KHg₂AlS₄ in I222, orthorhombic was studied in SevenNet-l3i5 (machine-learned potential), where its mean atomic volume equals 27.9 Å3/atom.
HgCd3O4 in Pmmm (+3% uniaxial strain along [010]) was studied in DFT-PBEsol, where its mean atomic volume equals 13.3 Å3/atom.
Within DFT-r2SCAN, Ba₄SbTe₂Cl in I4/mmm, tetragonal is found to have a mean atomic volume of 42.6 Å3/atom.
Ga₂GeSe in I4̄2d, tetragonal (pressurized to 2 GPa) was studied in DFT-PBEsol, where its mean atomic volume equals 22.9 Å3/atom.
HfTa₃CN₃ in Pm3̄m, cubic was studied in DFT-HSE06, where its mean atomic volume equals 10.9 Å3/atom.
Within PET-OMat-S (machine-learned potential), CaHgI2 in R-3m (+4.5% biaxial strain in the (11-20) plane) is found to have a mean atomic volume of 52.5 Å3/atom.
Within MEAM (force field), MoPt2-type VPt2 in Immm (-2.25% biaxial strain in the (010) plane) is found to have a mean atomic volume of 14.1 Å3/atom. Experiment gives unstrained VPt2 (Immm) a volume of 14.39 Å³/atom (diffraction).
HfO₂ in P4₂/nmc, tetragonal (-1.5% equibiaxial strain in (110)) was studied in DFT-r2SCAN, where its mean atomic volume equals 10.7 Å3/atom. In experiments on unstrained HfO2 (P21/c), the volume is 11.53 Å³/atom (diffraction).
RhB in Immm, orthorhombic was studied in vdW-DF-C09, where its mean atomic volume equals 10.6 Å3/atom.
Within DFT-PBEsol, Cs₃H₂Br in P3̄m1, trigonal is found to have a mean atomic volume of 35.9 Å3/atom.
HfNH in F4̄3m, cubic was studied in DFT (LDA), where its mean atomic volume equals 9.8 Å3/atom.
cotunnite (PbCl2) in Pnma (at 8 GPa) was studied in DFT-r2SCAN, where its mean atomic volume equals 22.6 Å3/atom. In experiments on PbCl2 (Pnma) at ambient pressure, the volume is 25.91 Å³/atom (diffraction).
In2GaAlSb4 in Pm was studied in DFT (LDA), where its mean atomic volume equals 30.9 Å3/atom.
CsRb₂AgF₄ in Imm2, orthorhombic was studied in PBE0, where its mean atomic volume equals 22.8 Å3/atom.
Within DFT (LDA), InGaZnO4 in R3m (at 5 GPa) is found to have a mean atomic volume of 11.1 Å3/atom.
Within SevenNet-l3i5 (machine-learned potential), KCuTe in Cmcm, orthorhombic (remark: doubtful: it relaxed to a cell whose proportions differ from the given one's by over 8%) is found to have a mean atomic volume of 39.6 Å3/atom. In the lab, KCuTe (P63/mmc) shows a volume of 28.57 Å³/atom (diffraction).
Within rVV10, ZrSn₂S₄Se₂ in P3m1, trigonal (pressurized to 3 GPa) is found to have a mean atomic volume of 22.8 Å3/atom.
BaO in P6₃/m, hexagonal was studied in DFT (LDA), where its mean atomic volume equals 30.5 Å3/atom.
Within SevenNet-0 (machine-learned potential), BaCu₂ in Cmmm, orthorhombic is found to have a mean atomic volume of 25.6 Å3/atom.
TaCo in Cmcm, orthorhombic was studied in r2SCAN+rVV10, where its mean atomic volume equals 14.0 Å3/atom.
Within DFT-PBEsol, BaSrGaGe in Amm2, orthorhombic is found to have a mean atomic volume of 31.2 Å3/atom.
Within PET-OMat-S (machine-learned potential), Cu5Si in P-62m is found to have a mean atomic volume of 11.8 Å3/atom.
LiCu₃ in Pm3̄m, cubic was studied in PET-OMat-S (machine-learned potential), where its mean atomic volume equals 11.9 Å3/atom.
GaAl₂PSb₂ in P3m1, trigonal was studied in PET-OMAD-S (machine-learned potential), where its mean atomic volume equals 26.0 Å3/atom.